monoclinic ordered In0.25Ga0.25Al0.5As0.25Sb0.75 [#6], +2% uniaxial strain along [010] / DFT (r2SCAN) / atomic volume: 29.2 Å³/atom
CoNi4Si10 [I4/mmm], -1% biaxial strain in the (001) plane / PET-OMat-S (machine-learned potential) / atomic volume: 13.1 Å³/atom
rhombohedral Ba3Au2 [#148], at 2 GPa / DFT (PBEsol) / atomic volume: 33.4 Å³/atom
monoclinic TiSiN2O [#9], -0.5% uniaxial strain along [001] / SevenNet-0 (machine-learned potential) / atomic volume: 14.5 Å³/atom
orthorhombic TiVGe2 [#65] / PET-OMat-S (machine-learned potential) / atomic volume: 15.4 Å³/atom
Bi2Sb [C2/m], -1% uniaxial strain along [001] / DFT (PBEsol) / atomic volume: 32.9 Å³/atom
rhombohedral Ru2CoPdSi8 [#160] / DFT (PBEsol) / atomic volume: 14.4 Å³/atom
trigonal Zr2TiO6 [#164], at 3 GPa / DFT (PBE) / atomic volume: 10.5 Å³/atom
PdCu3InBi [P-6m2], at 2 GPa / MACE-MPA-0 (machine-learned potential) / atomic volume: 17.1 Å³/atom
orthorhombic ordered GaTe0.5Se0.5 [#57] / DFT (PBE) / atomic volume: 26.4 Å³/atom
trigonal MnFe2Ni [#156] / MEAM (force field) / atomic volume: 11.7 Å³/atom
B11 TiAg, +0.75% uniaxial strain along [100] / EAM (force field) / atomic volume: 17.7 Å³/atom [expt.: unstrained TiAg (P4/mmm): volume = 17.17 Å³/atom (diffraction)]